Computed values

In the lab, SnS (Pnma) shows a shear modulus of 23.11 GPa (polycrystal, 97% dense, ultrasonic speeds), a Young's modulus of 39.6 GPa (ultrasonic pulse echo), a Poisson's ratio of 0.251 (polycrystal, 97% dense, ultrasonic longitudinal and transverse speeds), a longitudinal speed of sound of 3715 m/s (ultrasonic pulse echo) and a transverse speed of sound of 1701 m/s (ultrasonic pulse echo). According to DFT-LDA, α-SnS (Pnma) has a shear modulus (VRH average) of 27.99 GPa, an isotropic Young's modulus in the Voigt–Reuss–Hill (VRH) scheme of 70.60 GPa, a Voigt-Reuss-Hill Poisson ratio ν_VRH of 0.261, a longitudinal wave velocity of the polycrystalline aggregate of 3.983 km/s and a polycrystalline shear wave velocity of 2.264 km/s.
At the PET-OMat-S+D3(BJ) (machine-learned potential) level, SnSSe (P6_3mc) (remark: without LO-TO splitting) shows a highest Γ-point phonon frequency of 322 cm^-1.
According to GGA-PBE, In4SbBi3 (Pmma) (+6.75% shear strain between [100] and [001]) has a shear stress τ of 0.839 GPa.
As measured, HfGeO4 (I41/a) has a bulk modulus of 242 GPa (high-pressure angle-dispersive powder X-ray diffraction). At the SevenNet-l3i5 (machine-learned potential) level, HfGeO4 (hafnium germanate) (I4_1md) shows a bulk modulus of 199 GPa.
According to GGA-PBEsol, ZnMgPI (P3m1) (at 8 GPa) has a cell length a of 4.083 Å, a c lattice constant of 6.289 Å, a density of 4.528 g/cm3, an average nearest-neighbor distance of 2.380 Å, a shortest Zn–neighbor distance in the first coordination shell of 2.211 Å and a longest Zn–X distance (X = first-shell neighbor) of 2.211 Å.
According to r2SCAN+rVV10, Ge2SbGaTe5 (P3m1) (+0.75% biaxial strain in the (0001) plane) has a density of electronic states g(E) within roughly 0.2 eV on either side of the Fermi level of 0.225 states/eV per atom.
At the GGA-PBEsol level, Zn3PSb (Pmm2) (-2.4% biaxial strain in the (001) plane) (remark: doubtful) shows a density of electronic states g(E) within roughly 0.2 eV on either side of the Fermi level of 0.192 states/eV per atom and a total energy per atom referenced to zero strain of 8.302 meV/atom.
At the r²SCAN level, Ti2WPtSi4 (Pm) shows a density of electronic states g(E) within roughly 0.2 eV on either side of the Fermi level of 0.385 states/eV per atom.
At the revPBE level, In2Mg4SbAs (P4/mmm) shows a ΔEf of -0.1 eV atom⁻¹.
According to GGA-PBE, RuAgPd2 (Fm-3m) has a net magnetic moment μ of 0.7 Bohr magnetons per atom.
According to RPBE, NbTiN2 (P4/mmm) has a volume of 10 Å³/atom.
Experimentally, unstrained MnTiO3 (I, R-3) has an ordered moment of 4.55 μB (for Mn, neutron diffraction). At the GGA-PBEsol level, pyrophanite (manganese titanate) (-3% biaxial strain in the (0001) plane) shows a maximum local spin moment of 4.152 μ_B and a mean in-plane stress σ∥ (positive = tensile) of -10.64 GPa.